{"compound": "Sr3CaSO3", "space_group": "Amm2", "method": "r2SCAN+D3(BJ)-ATM", "remark": "doubtful", "mean electron mass [electron masses]": 0.48}
{"compound": "CdZnSnSe₄", "space_group": "I4̄, #82", "system": "+1% biaxial strain in the (001) plane", "method": "DFT (PBEsol)", "calculated band gap [eV]": 0.78}
{"compound": "Fe₂CoGa", "space_group": "F4̄3m, #216", "method": "DFT (PBEsol)", "volume [Å³ per atom]": 11.2, "experiment": "Fe2CoGa (Fm-3m): volume 11.99 Å³/atom (diffraction)"}
{"compound": "PdGeS₄", "space_group": "P1̄, #2", "method": "SCAN+rVV10", "volume [Å³ per atom]": 19.1}
{"compound": "Pb₃SnS₂Se₂", "space_group": "Cmmm, #65", "system": "at 2 GPa", "method": "DFT (PBEsol)", "remark": "without LO-TO splitting", "top optical phonon [cm⁻¹]": 225}
{"compound": "Sr₃Zn₃BiAs₂H₃", "space_group": "R3, #146", "system": "at 10 GPa", "method": "mBEEF", "volume [Å³ per atom]": 17.3}
{"compound": "In₄HfO₈", "space_group": "C2/m, #12", "method": "DFT (PBEsol)", "bulk modulus [GPa]": 122}
{"compound": "NbTiC", "space_group": "P4/nmm, #129", "method": "WC", "density of states within about 0.2 eV of the Fermi level [states/eV per atom]": 0.722}
{"compound": "Co4PtNi", "space_group": "P6/mmm", "system": "at 3 GPa", "method": "PET-OMat-S (machine-learned potential)", "remark": "without LO-TO splitting", "top optical phonon [cm⁻¹]": 287}
{"compound": "ramsdellite TiO₂", "system": "at 10 GPa", "method": "HSE06 hybrid DFT", "calculated band gap [eV]": 4.29, "experiment": "TiO2 (phase not stated) at ambient pressure: band gap 3.2 eV (bulk)"}
{"compound": "InAl2NSb2", "space_group": "Cm", "method": "SevenNet-0 (machine-learned potential)", "volume [Å³ per atom]": 23.7}
{"compound": "HfTiMoCu", "space_group": "P4mm", "method": "r2SCAN meta-GGA", "energy of formation [eV per atom]": -0.12}